Simulation summary

## CNa2SSr2 (P-6, hexagonal), +3% uniaxial strain along [0001]
GGA-PBEsol results
volume: 22 Å³ per atom

## MgO2Zn (P-4m2, tetragonal), at 15 GPa
PET-OMAD-S (machine-learned potential) results
volume: 10 Å³ per atom

## Hf3O8Zr (P-42m, tetragonal), +1% uniaxial strain along [001], other dimensions held
PET-MAD-S 1.6 (machine-learned potential) results
energy relative to the unstrained cell: 1.132 meV/atom
uniaxial stress, positive in tension: 3.099 GPa

## K2PbSiTe4 (C2/m), +1.5% biaxial strain in the (001) plane
GGA-PBE results
volume: 35 Å³ per atom

## Al2Ga3P5 (I-4m2, tetragonal)
LDA results
computed smallest direct gap: 1.418 eV

## MgO4Zn3 (P3m1, trigonal), -2% uniaxial strain along [0001]
SevenNet-0 (machine-learned potential) results
energy relative to the unstrained cell: 2.049 meV/atom
uniaxial stress, positive in tension: -2.574 GPa

## GdZnPO (R-3m), +1% uniaxial strain along [1-100], other dimensions held
GGA-PBEsol results
computed band gap: 0.5 eV

## Fe3NZn (Pm-3m, cubic)
MACE-MPA-0 (machine-learned potential) results
longitudinal speed of sound in a polycrystal: 5.958 km/s
transverse speed of sound in a polycrystal: 3.226 km/s
elastic Debye temperature: 486.0 K

## Cu2MgO4Si (P-3m1, trigonal), at 3 GPa
r2SCAN+D4 results
remark: doubtful
density of states within about 0.2 eV of the Fermi level: 0.301 states/eV per atom

## Cl6TeTl2 (Fm-3m, cubic), at 1 GPa
optB86b-vdW results
computed band gap: 2.3 eV

## Pt3SSe5 (P3m1, trigonal)
optB88-vdW results
volume: 21 Å³ per atom

## GeSiO4 (Cmmm), on the lattice of SnSiO4
r²SCAN results
computed band gap: 1.9 eV

## Ga4P3As (Amm2), at 6 GPa
GGA-PBE results
hole mass (harmonic mean over directions): 0.194 m_e

## As5Ga3Sb2 (Cm, monoclinic)
r2SCAN+rVV10 results
remark: doubtful: it includes the strain energy of another functional's geometry
formation energy: -0.1 eV per atom

## Nb2RuCo (P4/mmm)
GGA-PBEsol results
remark: not the ground state
lowest optical phonon at the zone centre (negative if imaginary): 51.44 cm⁻¹

## MnCoPt3Ni3 (P-4m2), -1.5% biaxial strain in the (001) plane
LDA results
strain normal to the (001) plane: 1.649 %

## ruthenium monosilicide (P63/mmc, hexagonal), started as wurtzite
LDA results
energy relative to the P213 structure: 701.8 meV/atom

## SnGe3 (R3m), -2% uniaxial strain along [0001]
GGA-PBEsol results
volume: 25 Å³ per atom

## α-silicon nitride
PBE0 results
computed smallest direct gap: 6.888 eV
experiment: optical gap = 5.6 eV (powder, diffuse reflectance edge)

## Ag2CuSn (C2/m), at 0.5 GPa
PET-OMAD-S (machine-learned potential) results
volume: 17 Å³ per atom

## ScInN2 (R-3m)
GGA-PBE results
electron effective mass: 0.73 electron masses

## lithium bismuthide (P63/mmc, hexagonal)
PBEsol+D3(BJ) results
lowest optical phonon at the zone centre (negative if imaginary): 39.60 cm⁻¹

## Pt2GeSi (Pmn21), -1.5% biaxial strain in the (010) plane
GGA-PBE results
energy relative to the unstrained cell: 4.822 meV/atom
mean in-plane stress, positive in tension: -3.146 GPa

## O3TiV (R-3, rhombohedral), +2% biaxial strain in the (11-20) plane, other dimensions held
WC results
magnetic moment: 0.0 μB per atom